{"compound": "monoclinic NaMg4AlP4", "space_group": "C2/m, No. 12", "method": "an independent-particle absorption spectrum (r²SCAN, shifted to HSE06's gap)", "independent-particle electronic dielectric constant": 7.36, "static birefringence Δn (IPA)": 0.049, "independent-particle refractive index in the long-wavelength limit": 2.71, "polarization anisotropy of the absorption onset [eV]": 0.07, "computed absorption onset relative to the band gap [eV]": 1.02}
{"compound": "perovskite CsCaF3", "system": "gap: G0W0, wavelength: 157, thickness: 500", "method": "r²SCAN with independent particles and G0W0's gap", "independent-particle electronic dielectric constant": 2.12}
{"compound": "orthorhombic Zn2GeSe2S2", "space_group": "Fmm2, No. 42", "method": "r²SCAN with independent particles and HSE06's gap", "independent-particle electronic dielectric constant": 6.00, "V-number": 12.0, "polarization anisotropy of the absorption onset [eV]": 0.05, "maximum theoretical power conversion efficiency (PCE) of a solar absorber layer 500 nm thick [%]": 3.5, "α at λ = 589 nm [per μm]": 0.00}
{"compound": "rhombohedral Na7SbS6", "space_group": "R3, No. 146", "method": "an independent-particle absorption spectrum (r²SCAN, shifted to HSE06's gap)", "independent-particle electronic dielectric constant": 3.81, "static birefringence Δn (IPA)": 0.016, "independent-particle refractive index in the long-wavelength limit": 1.95, "polarization anisotropy of the absorption onset [eV]": 0.27, "computed absorption onset relative to the band gap [eV]": 0.59}
{"compound": "MgCdSn2P4", "space_group": "I-4", "method": "r²SCAN+rVV10 with independent particles and r²SCAN+rVV10's gap", "independent-particle electronic dielectric constant": 9.67, "polarization anisotropy of the absorption onset [eV]": 0.06}
{"compound": "sulvanite-type Cu3TaS4", "method": "r²SCAN+rVV10 with independent particles and HSE06's gap", "independent-particle electronic dielectric constant": 6.23, "V-number": 11.6, "polarization anisotropy of the absorption onset [eV]": 0.00, "maximum theoretical power conversion efficiency (PCE) of a solar absorber layer 500 nm thick [%]": 1.3, "α at λ = 589 nm [per μm]": 0.00}
{"compound": "tetragonal LaAuOTe", "space_group": "P4/nmm, No. 129", "method": "r²SCAN with independent particles and r²SCAN's gap", "independent-particle electronic dielectric constant": 9.86, "polarization anisotropy of the absorption onset [eV]": 0.61}
{"compound": "orthorhombic MgInBr3", "space_group": "Cmcm, No. 63", "method": "r²SCAN+rVV10 with independent particles and HSE06's gap", "independent-particle electronic dielectric constant": 4.47, "V-number": 15.9, "polarization anisotropy of the absorption onset [eV]": 0.32, "α at λ = 589 nm [per μm]": 0.00}
{"compound": "triclinic Tc2O5F4", "space_group": "P-1, No. 2", "method": "r²SCAN+rVV10 with independent particles and HSE06's gap", "independent-particle electronic dielectric constant": 4.90, "V-number": 11.3, "polarization anisotropy of the absorption onset [eV]": 0.11, "maximum theoretical power conversion efficiency (PCE) of a solar absorber layer 500 nm thick [%]": 1.3, "α at λ = 589 nm [per μm]": 0.00}
{"compound": "trigonal KGeSiH", "space_group": "P-3m1, No. 164", "method": "r²SCAN with independent particles and r²SCAN's gap", "independent-particle electronic dielectric constant": 8.30, "polarization anisotropy of the absorption onset [eV]": 0.40}
{"compound": "trigonal BaAlGeH", "space_group": "P3m1, No. 156", "method": "r²SCAN+rVV10 with independent particles and HSE06's gap", "independent-particle electronic dielectric constant": 11.94, "polarization anisotropy of the absorption onset [eV]": 0.00, "maximum theoretical power conversion efficiency (PCE) of a solar absorber layer 30 nm thick [%]": 13.2, "α at λ = 589 nm [per μm]": 15.17}
{"compound": "KY(TeO3)2", "space_group": "Pnma", "method": "r²SCAN with independent particles and HSE06's gap", "independent-particle electronic dielectric constant": 3.46, "V-number": 28.4, "polarization anisotropy of the absorption onset [eV]": 0.32, "α at λ = 589 nm [per μm]": 0.00}
{"compound": "tetragonal MgIn2Te4", "space_group": "I-42m, No. 121", "method": "r²SCAN with independent particles and rev-vdW-DF2's gap", "independent-particle electronic dielectric constant": 9.73, "polarization anisotropy of the absorption onset [eV]": 0.21}
{"compound": "BaAsS3", "space_group": "P21/c", "method": "r²SCAN with independent particles and HSE06's gap", "independent-particle electronic dielectric constant": 5.08, "V-number": 12.7, "polarization anisotropy of the absorption onset [eV]": 0.06, "α at λ = 589 nm [per μm]": 0.00}
{"compound": "hexagonal LiBaSb", "space_group": "P63/mmc, No. 194", "method": "r²SCAN+rVV10 with independent particles and HSE06's gap", "independent-particle electronic dielectric constant": 8.49, "polarization anisotropy of the absorption onset [eV]": 0.52, "maximum theoretical power conversion efficiency (PCE) of a solar absorber layer 500 nm thick [%]": 25.4, "α at λ = 589 nm [per μm]": 13.02}
{"compound": "trigonal Ca2HgBr6", "space_group": "P-31m, No. 162", "system": "gap: HSE06, wavelength: 589, thickness: 500", "method": "PBE with independent particles and HSE06's gap", "independent-particle electronic dielectric constant": 4.00}
{"compound": "orthorhombic Tl2P2S6", "space_group": "Immm, No. 71", "method": "r²SCAN with independent particles and optB86b-vdW's gap", "independent-particle electronic dielectric constant": 7.11, "polarization anisotropy of the absorption onset [eV]": 0.25}
{"compound": "SnS", "space_group": "Pnma", "measured": "electronic permittivity 14 (single crystal, along c, 300 K, oscillator fit to polarised far-infrared reflectivity)", "method": "r²SCAN with independent particles and G0W0's gap", "independent-particle electronic dielectric constant": 14.22, "polarization anisotropy of the absorption onset [eV]": 0.30, "maximum theoretical power conversion efficiency (PCE) of a solar absorber layer 500 nm thick [%]": 24.9, "α at λ = 1064 nm [per μm]": 0.00}
{"compound": "orthorhombic MgCl2", "space_group": "Pnma, No. 62", "system": "gap: HSE06, wavelength: 589, thickness: 500", "method": "r²SCAN+rVV10 with independent particles and HSE06's gap", "independent-particle electronic dielectric constant": 2.97}
{"compound": "orthorhombic Cs2Sr(N3)4", "space_group": "Cmcm, No. 63", "method": "r²SCAN with independent particles and HSE06's gap", "independent-particle electronic dielectric constant": 3.20, "V-number": 26.8, "α at λ = 589 nm [per μm]": 0.00}
{"compound": "PbSn(OH)4", "space_group": "C2", "system": "gap: HSE06, wavelength: 589, thickness: 500", "method": "r²SCAN+rVV10 with independent particles and HSE06's gap", "independent-particle electronic dielectric constant": 3.84}
{"compound": "trigonal LiCuIn2O4", "space_group": "P-3m1, No. 164", "method": "an independent-particle absorption spectrum (r²SCAN, shifted to HSE06's gap)", "independent-particle electronic dielectric constant": 3.95, "static birefringence Δn (IPA)": 0.120, "independent-particle refractive index in the long-wavelength limit": 1.99, "polarization anisotropy of the absorption onset [eV]": 0.97, "computed absorption onset relative to the band gap [eV]": 2.31}
{"compound": "orthorhombic Sr2Ca2SbBr5", "space_group": "Immm, No. 71", "method": "r²SCAN+rVV10 with independent particles and HSE06's gap", "independent-particle electronic dielectric constant": 4.27, "polarization anisotropy of the absorption onset [eV]": 1.01, "maximum theoretical power conversion efficiency (PCE) of a solar absorber layer 500 nm thick [%]": 19.5, "α at λ = 589 nm [per μm]": 0.56}
{"compound": "orthorhombic K2O2", "space_group": "Cmce, No. 64", "method": "r²SCAN with independent particles and HSE06's gap", "independent-particle electronic dielectric constant": 2.45, "V-number": 36.6, "polarization anisotropy of the absorption onset [eV]": 0.22, "α at λ = 589 nm [per μm]": 0.00}